DFT results

Task: estimate the RPBE result for copper(II) stannate [R32] (remark: doubtful: the run may have ended in a false, metastable or unconverged electronic or spin state).
Answer: electronic DOS in a window of about ±0.2 eV centered on the Fermi energy 0.795 states/eV per atom and largest on-site spin moment 0.000 Bohr magnetons

Q: What does HSE06@PBE give for an atomically thin sheet of ordered BiBr$_{1.5}$I$_{1.5}$ (+2.4% uniaxial strain in its plane, at right angles to a shortest lattice vector) (remark: doubtful)?
A: The ionization potential (IP) is 7.31 eV.

Task: estimate the PBE result for RuNi$_{3}$Si$_{8}$ [Cmmm].
Answer: ΔE$_{f}$ -0.34 eV atom⁻¹

Task: estimate the PBEsol result for Sc$_{2}$Al$_{2}$C$_{2}$Si [R3m].
Answer: electronic DOS in a window of about ±0.2 eV centered on the Fermi energy 0.548 states/eV per atom

Task: estimate the PW91 result for HgIn$_{2}$As$_{2}$Br$_{2}$ [C2].
Answer: ΔE$_{f}$ -0.41 eV atom⁻¹

Q: What does LAK give for Nb$_{2}$SC MAX phase [P6$_{3}$/mmc]?
A: The theoretical band-gap energy is 0.00 eV.
When it is measured, the band gap is 0 eV (a metal, no gap).

Task: estimate the PBEsol result for CoNiTe$_{2}$ [P-3m1] (+2% uniaxial strain along [0001], other dimensions held).
Answer: lowest optical phonon frequency at Γ (imaginary shown as negative) 119.0 cm⁻¹

Task: estimate the Stillinger-Weber (force field) result for ordered CdS$_{0.5}$Se$_{0.5}$ [R3m] (+1% biaxial strain in the (0001) plane).
Answer: cell volume per atom 26.6 Å³/atom

Q: What does PBEsol give for In$_{2}$AlP$_{3}$ [I-4m2]?
A: The cell volume per atom is 23.6 Å³/atom.

Task: estimate the SevenNet-l3i5 (machine-learned potential) result for CdPtH$_{6}$ [R-3].
Answer: ΔE$_{f}$ 0.08 eV atom⁻¹

Task: estimate the PET-OMAD-S (machine-learned potential) result for δ3-molybdenum mononitride (+1% biaxial strain in the (0001) plane).
Answer: cell volume per atom 9.9 Å³/atom
As measured, unstrained MoN (P63mc) has a volume of 10.01 Å³/atom (diffraction).

Task: estimate the PBE result for AlN [Fm-3m].
Answer: theoretical E$_{g}$ (direct) 5.293 eV
When AlN (F-43m) is measured, the smallest direct gap is 5.93 eV (film, spectroscopic ellipsometry).

Task: estimate the HSE06@PBE result for ordered Ba$_{0.25}$Ca$_{1.75}$ZnS$_{3}$ [Pm].
Answer: theoretical E$_{g}$ (direct) 3.485 eV

Task: estimate the PBEsol result for 18R-zinc(II) sulfide (+1% uniaxial strain along [0001]).
Answer: cell volume per atom 19.3 Å³/atom
As measured, unstrained ZnS (16-layer polytype, P63mc) has a volume of 19.78 Å³/atom (diffraction).

Q: What does PET-OMat-S+D3(BJ) (machine-learned potential) give for InGaAlN$_{3}$ [Cm] (+3% biaxial strain in the (001) plane)?
A: The strain energy E$_{s}$ is 18.96 meV atom⁻¹ and the direction-averaged in-plane stress σ$_{ip}$ (positive for tension) is 7.864 GPa.

Task: estimate the Tersoff (force field) result for hexagonal-diamond Ge [P63/mmc] (+3.6% biaxial strain in the (0001) plane, other dimensions held) (remark: without LO-TO splitting).
Answer: highest phonon wavenumber at q = 0 (without LO–TO splitting) 310 cm⁻¹
When unstrained Ge (4-layer polytype, P63/mmc) is measured, the highest zone-centre phonon is 299 cm⁻¹ (powder, Raman).

Task: estimate the PET-OMat-S (machine-learned potential) result for Al$_{3}$PAs$_{2}$ [Cm].
Answer: ΔE$_{f}$ -0.52 eV atom⁻¹

Q: What does PBEsol+SOC give for IrMnSb [F-43m] (on the lattice of NiMnSb)?
A: The electronic DOS in a window of about ±0.2 eV centered on the Fermi energy is 0.320 states/eV per atom, the ⟨v$_{F}$⟩ is 5.304 10⁵ m/s and the largest on-site spin moment is 2.990 Bohr magnetons.

Task: estimate the PET-OMAD-S (machine-learned potential) result for Pb$_{2}$CGe [R3m].
Answer: cell volume per atom 24.6 Å³/atom

Task: estimate the PBE result for Zr$_{3}$MoN$_{4}$ [Cmmm] (on the lattice of Ti3MoN4).
Answer: electronic DOS in a window of about ±0.2 eV centered on the Fermi energy 0.269 states/eV per atom

Q: What does SevenNet-0 (machine-learned potential) give for Sb2O3 [P-3m1]?
A: The cell volume per atom is 14.4 Å³/atom.
Experimentally, Sb2O3 (Fd-3m) has a volume of 17.34 Å³/atom (diffraction).

Task: estimate the PBEsol result for GaAlO$_{3}$ [Pm-3m].
Answer: electronic DOS in a window of about ±0.2 eV centered on the Fermi energy 0.420 states/eV per atom

Task: estimate the SCAN result for La$_{2}$MnSiO$_{6}$ [P4/mmm].
Answer: electronic DOS in a window of about ±0.2 eV centered on the Fermi energy 0.257 states/eV per atom, spin polarisation near the Fermi level -58.76 % and largest on-site spin moment 3.399 Bohr magnetons

Task: estimate the PBEsol result for an atomically thin sheet of SnTiSe$_{4}$ (remark: doubtful).
Answer: electronic DOS in a window of about ±0.2 eV centered on the Fermi energy 0.204 states/eV per atom

Task: estimate the PET-OMAD-S+D3(BJ) (machine-learned potential) result for MgSnO$_{2}$ [Imma] (-3.6% uniaxial strain along [010]).
Answer: cell volume per atom 15.0 Å³/atom

Task: estimate the MACE-MPA-0+D3(BJ) (machine-learned potential) result for tetragonal bismuthyl chloride [P4/nmm] (+4.5% uniaxial strain along [110], other dimensions held).
Answer: strain energy E$_{s}$ 19.03 meV atom⁻¹ and uniaxial stress (tension positive) 6.850 GPa

Q: What does LDA (VWN) give for nickel monosilicide [Pmmn] (-1.5% uniaxial strain along [100])?
A: The electronic DOS in a window of about ±0.2 eV centered on the Fermi energy is 0.272 states/eV per atom and the ⟨v$_{F}$⟩ is 5.869 10⁵ m/s.

Q: What does HSEsol give for an atomically thin sheet of germanium monosulfide?
A: The ionization potential (IP) is 5.52 eV.

Q: What does GFN1-xTB (tight binding) give for ordered Ga$_{0.8}$Al$_{0.2}$P [Cm] (-1% biaxial strain in the (001) plane)?
A: The strain energy E$_{s}$ is 1.753 meV atom⁻¹ and the direction-averaged in-plane stress σ$_{ip}$ (positive for tension) is -1.276 GPa.

Task: estimate the PBEsol result for fluorite-type cobalt disilicide.
Answer: electronic DOS in a window of about ±0.2 eV centered on the Fermi energy 0.343 states/eV per atom and ⟨v$_{F}$⟩ 7.486 10⁵ m/s

Task: estimate the vdW-DF-C09 result for LiSbOSe [R3m].
Answer: ΔE$_{f}$ -1.04 eV atom⁻¹

Task: estimate the SevenNet-0 (machine-learned potential) result for LuLaPCl [R3m].
Answer: cell volume per atom 24.3 Å³/atom